Calculated properties

formula	symmetry	system	theory	computed smallest direct gap [eV]	observed
cesium azide	R-3m, rhombohedral	-	HSE	5.225	-
MgZn3STe3	Amm2	-	HSE	1.408	-
Cd2 Se3 Zn1	Imm2, orthorhombic	-	DD-r2SCANH	2.043	Cd2 Se3 Zn1 (alloy, P63mc): band gap = 1.99 eV (295 K, photoluminescence)
GeSiO4	Cmmm	+3% shear strain between [001] and [100]	vdW-DF-cx	2.451	-
NaSrScF6	P312	-	DD-r2SCANH	13.09	-
aluminum nitride	-	+0.5% uniaxial strain along [0001]	HSE	5.629	unstrained AlN (hexagonal, P63mc): band gap = 5.9 eV (293 K)
B3 P2 Sb1	Imm2, orthorhombic	-	DD-r2SCANH	1.441	-
Al1 Ga2 In1 Sb4	Pmm2, orthorhombic	-	DD-RSH-CAM	0.803	-